Calculated properties

calcium zirconium borate (CaZr(BO₃)₂) (space group No. 148) was studied in r2SCAN, where its theoretical bandgap energy equals 5.0 eV.
Within HSE06, HgMo₂Te₄ (space group No. 164) is found to have a theoretical bandgap energy of 1.1 eV.
CuGa₃O₆ (space group No. 8) was studied in r2SCAN+U, where its theoretical bandgap energy equals 1.1 eV.
Be₂ReO(OH)N₂ (space group No. 31) was studied in HSE06, where its theoretical bandgap energy equals 1.8 eV.
CaMgO2 (space group R-3m) was studied in HSE06, where its theoretical bandgap energy equals 6.1 eV.
Mg₃ZnBeTe₅ (space group No. 4) was studied in HSE06, where its theoretical bandgap energy equals 3.2 eV.
Cd2AlPaO6 (space group P21/c) was studied in DD-r2SCANH with spin-orbit coupling, where its theoretical bandgap energy equals 4.4 eV.
Within HSE06, GdZn₇TiV₁₅O₄₈ (space group No. 1) is found to have a theoretical bandgap energy of 3.7 eV.
Mg₄Zn₂As₃N₉ (space group No. 36) was studied in HSEsol, where its theoretical bandgap energy equals 3.8 eV.
Within HSE06, NaZn₃InTe₅ (space group No. 198) is found to have a theoretical bandgap energy of 1.8 eV.
LiSr₇Ir₁₆O₄₈ (space group No. 157) was studied in r2SCAN, where its theoretical bandgap energy equals 0.1 eV.
K₂PbSnI₂Cl₄ (space group No. 14) was studied in r2SCAN+rVV10, where its theoretical bandgap energy equals 2.1 eV.
Within r2SCAN0, LiSr₁₅(O₂)₁₆ (space group No. 8) is found to have a theoretical bandgap energy of 2.0 eV.
Within DD-r2SCANH with spin-orbit coupling, YBi2ScO8 (space group C2/c) is found to have a theoretical bandgap energy of 2.9 eV.
Within HSE06, CuCrP2Se6 (space group C2) is found to have a theoretical bandgap energy of 1.4 eV.
ordered Ta₀.₅Nb₀.₅OI₂ (space group No. 31) was studied in HSE06, where its theoretical bandgap energy equals 1.8 eV.
Within HSE06, Cd₂BeO₃ (space group No. 36) is found to have a theoretical bandgap energy of 2.2 eV.
aluminum antimonide (AlSb) (space group No. 186) was studied in r2SCAN, where its theoretical bandgap energy equals 1.4 eV. As measured, AlSb (phase not stated) has a band gap of 1.6 eV (indirect, approximate absorption edge, optical absorption).
BeAl2ThN4 (space group I-42m) was studied in r2SCAN, where its theoretical bandgap energy equals 1.9 eV.
Within HSE06, SrLaAlZrO₆ (space group No. 146) is found to have a theoretical bandgap energy of 5.8 eV.
Ba2CO4 (space group Pnma) was studied in HSE06, where its theoretical bandgap energy equals 6.1 eV.
Within HSE06, cadmium silicon phosphide (CdSiP₂) (space group No. 92) is found to have a theoretical bandgap energy of 1.9 eV. Experiment gives CdSiP2 (chalcopyrite, I-42d) a band gap of 2.1 eV (300 K).
Ca3WO6 (space group P21/c) was studied in r2SCANh, where its theoretical bandgap energy equals 4.5 eV. Experiment gives Ca3WO6 (P21/c) a band gap of 3.6 eV (powder, diffuse reflectance).
Within HSE06, GdGe₃₉PSe₈S₃₁ (space group No. 1) is found to have a theoretical bandgap energy of 1.3 eV.